DFT (r2SCAN) run on rhombohedral Cs2Cu3HfF12 in R-3m, no. 166 (remark: not the ground state) finished: unit-cell edge length a = 7.129 Å, cell length c = 20.51 Å [expt.: a = 7.163, c = 20.49 Å (295 K)]
DFT-PBEsol run on (100) tetragonal SrAg2GaS4 surface in I-42m, no. 121, 6.7 Å thick film finished: γ_surf = 0.45 J m-2